Crystal, Symmetry, experiment, Theory, B0 [GPa]
intermetallic Li2HgSn, "F-43m, No. 216", -, PBEsol, 44
Hf2WTiO8 (hafnium tungsten titanium oxide), "C2/m, No. 12", -, PET-MAD-S 1.6 (machine-learned potential), 222
B2 RhMn, -, -, PBEsol, 207
ordered Si0.5Ge0.5, "Pmm2, No. 25", -, GFN1-xTB (tight binding), 76
Mo2VN3 (molybdenum vanadium nitride), "P-6, No. 174", -, PET-OMat-S (machine-learned potential), 291
CsCl-type ScAg, -, -, PBEsol, 92
CuPt-ordered In0.5Ga0.5As, "R3m, No. 160", -, PBE, 53
γ-GaSe, R3m, GaSe (P-6m2): bulk modulus 35.5 GPa (synchrotron X-ray diffraction in a diamond anvil cell), PBE+D3(BJ), 31